First-principles data

When Co₄O₉P₂Cl (C2) is calculated with r²SCAN+U, the mean atomic volume is 12.2 Å³ per atom.

We ran PBE on AlCrGdB₆ (Imm2) and found that its mean atomic volume is 9.5 Å³ per atom.

When InLiCs₂F₆ (P3̄m1) is calculated with r²SCAN, the mean atomic volume is 18.4 Å³ per atom.

We ran r²SCAN on V2O5 (I213) and found that its mean atomic volume is 29.0 Å³ per atom. In the lab, V2O5 (Pmmn) shows a volume of 12.80 Å³/atom (292 K, diffraction).

When SrAgSF (P4/nmm) is calculated with r²SCAN, the mean atomic volume is 18.8 Å³ per atom.

When LiNiO2 (C2/m) is calculated with r²SCAN+U, the mean atomic volume is 8.2 Å³ per atom.

We ran r²SCAN on monoclinic tungsten diphosphide and found that its mean atomic volume is 14.7 Å³ per atom. Experimentally, WP2 (C2/m) has a volume of 14.60 Å³/atom (diffraction).

When CuNaSe (P4/nmm) is calculated with HSE06, the mean atomic volume is 19.1 Å³ per atom. In experiments on it, the volume is 19.11 Å³/atom (diffraction).

When InBeCuS₃ (P2₁) is calculated with r²SCAN, the mean atomic volume is 18.6 Å³ per atom.

When VSe2 (P-3m1) is calculated with PBE, the mean atomic volume is 22.7 Å³ per atom.

When potassium hexachloromolybdate(IV) (I4/mmm) is calculated with r²SCAN+U+rVV10, the mean atomic volume is 26.0 Å³ per atom. Experiment gives K2MoCl6 (Fm-3m) a volume of 26.55 Å³/atom (diffraction).

We ran PBE on Ni₂LiF₅ (P1̄) and found that its mean atomic volume is 10.9 Å³ per atom.